Computed values

Calculations on a dilute P solute in NiPdSi2 [Pmc21] with r2SCAN meta-GGA yield an E_sol(P) of 0.28 eV, an enthalpy of solution of P at saturation of 0.58 eV and a P solute misfit volume ΔV of 0.2 Å^3. With r2SCAN+rVV10, we obtain for monoclinic AgAl₃As₂Te₂ [Pm, monoclinic] a theoretical density of 4.71 g/cc, a formation energy ΔEcp relative to the most competing phases of 73 meV/atom and a cohesive energy (E_coh) of 3.61 eV/atom. Calculations on rhombohedral Zr₂Mn₃Ir [R3̄m, rhombohedral] with r2SCAN meta-GGA (remark: the magnetic order is undecided) yield a max. atomic moment of 3.22 Bohr magnetons, a magnetization of 0.29 T, a modulus of the electron spin polarization P(EF) of 15 % and an energy change from FM to the most stable non-FM ordering of -7 meV per magnetic atom. Calculations on rhombohedral CdNi₇C₃₂O₃₂ [R3, rhombohedral] (gap: G0W0) with G₀W₀@r2SCAN yield a computed G0W0 direct quasiparticle gap of 4.32 eV. Calculations on Ti3Zn3O [Fd-3m] with r2SCAN meta-GGA yield a ΔEf of -1.03 eV/atom. With r2SCAN+rVV10, we obtain for V2Se3S [P-6m2] a ΔEf of -0.89 eV/atom. With r2SCAN meta-GGA, we obtain for Th2Cu2Sn [Cmmm] a B0 of 88 GPa. With r2SCAN+rVV10, we obtain for LaPd2Al2 [P4/nmm] a mean atomic volume of 19.5 Å^3/atom. With r2SCAN meta-GGA, we obtain for orthorhombic CaV₃O₅ [Cmcm, orthorhombic] a G of 87 GPa and an elastic modulus (E) of 225 GPa. With HSE06 hybrid DFT, we obtain for tetragonal TlAgGa₂Al₈S₁₆ [I4̄m2, tetragonal] a computed energy gap of 2.96 eV. With r2SCAN+rVV10, we obtain for monoclinic Bi₆TiO₈(PO₄)₂ [C2, monoclinic] a G of 43 GPa and an elastic modulus (E) of 109 GPa. Calculations on AlMoO3 [P21/m] with r2SCAN+U yield a max. atomic moment of 1.72 Bohr magnetons, a magnetization of 0.00 T and an energy change from FM to the most stable non-FM ordering of -78 meV per magnetic atom. Calculations on monoclinic GdMo₅O₈ [P2₁/c, monoclinic] with r2SCAN+U yield a B0 of 114 GPa. Calculations on the (11-22) surface of Nb2Cu3Ga [P63/mmc] with r2SCAN meta-GGA yield an E_surf of 2.04 J/m^2. With r2SCAN meta-GGA, we obtain for rhombohedral TlTbSe₂ [R3̄m, rhombohedral] an electron effective mass m* of 0.72 m₀. Experiment gives ScNi2Ga (Fm-3m) a volume of 13.67 Å³/atom (diffraction). With r2SCAN meta-GGA, we obtain for hexagonal ScNi₂Ga [P6₃/mmc, hexagonal] a mean atomic volume of 14.3 Å^3/atom. Calculations on orthorhombic antiperovskite Ba₃GeO with r2SCAN+rVV10 yield an elongation of the equilibrium morphology of 1.042, an ECS flatness of 1.02, a fraction of the Wulff shape covered by the predominant {hkl} family of 62 %, a Wulff-averaged surface energy of 0.61 J/m^2, a formation energy of a 5 nm nanoparticle of -1.412 eV/atom and a Wulff crystal sphericity of 0.92. Calculations on tetragonal DyCuAl₃ [I4mm, tetragonal] with r2SCAN meta-GGA yield a minimum swap energy ΔE_swap over pairs of unlike atoms of 0.26 eV. Calculations on rhombohedral Ti₁₂Ga₈N₃ [R32, rhombohedral] with r2SCAN meta-GGA yield a net spin moment of 0.00 Bohr magnetons per atom. Calculations on tetragonal NdMn₂Si₂ [I4/mmm, tetragonal] with r2SCAN meta-GGA yield a G of 69 GPa and an elastic modulus (E) of 165 GPa. With derived from HSE06, and from the study of self-trapping (r2SCAN+rVV10, with the carrier's self-interaction removed), with any spin-orbit correction, we obtain for tetragonal RbSH [I4/m, tetragonal] a computed separation of the self-trapped hole level from the CBM (any SOC correction included in the gap) of 2.73 eV. Experiment gives MgWO4 (P2/c) a bulk modulus of 160 GPa (wolframite, powder, high-pressure x-ray diffraction). Calculations on wolframite-type MgWO₄ with r2SCAN meta-GGA yield a B0 of 150 GPa. Calculations on tetragonal Cu₂As [P4/nmm, tetragonal] with r2SCAN meta-GGA yield a ΔEf of 0.01 eV/atom. With DFT (PBEsol), we obtain for orthorhombic VSn₂ [Fddd, orthorhombic] a net spin moment of 0.00 Bohr magnetons per atom. With r2SCAN meta-GGA, we obtain for tetragonal Mn₂Ir [P4/mmm, tetragonal] an E_surf for the lowest-energy termination of the most easily formed face of 1.97 J/m^2 and a WF of the most easily formed facet in its most stable termination of 4.71 eV. With r2SCAN+rVV10, we obtain for trigonal K₂NbF₆ [P3̄m1, trigonal] a net spin moment of 0.00 Bohr magnetons per atom. Calculations on B4 MgSe with G₀W₀@r2SCAN (with r2SCAN's spin-orbit coupling added) yield a computed lowest direct energy gap at the G0W0 level including spin–orbit interaction of 4.46 eV and a computed minimum direct gap minus fundamental gap from G0W0 with spin-orbit coupling of 0.00 eV. Calculations on FeVSbO6 [P42nm] with r2SCAN+U yield a computed band gap after filling with lithium of 1.29 eV. With r2SCAN+U+rVV10, we obtain for tetragonal ZnMnGeO₄ [P4₃22, tetragonal] a ΔEf of -1.91 eV/atom. With r2SCAN+rVV10, we obtain for orthorhombic Sc₃GeS₂ [Immm, orthorhombic] a theoretical density of 4.03 g/cc, a formation energy ΔEcp relative to the most competing phases of -9 meV/atom, a cohesive energy (E_coh) of 5.60 eV/atom and a total density of states (TDOS) at EF of 0.29 per eV per atom. With r2SCAN+rVV10, we obtain for monoclinic Zn₃In₂Te₆ [C2, monoclinic] a B0 of 38 GPa. Measurements on Pt (Fm-3m) find a mean surface energy of 2.49 J/m² (by extrapolating the liquid's surface tension to 0 K). Calculations on the (331) surface plane of cubic Pt [Fm3̄m, cubic] with r2SCAN meta-GGA yield an E_surf of 1.90 J/m^2.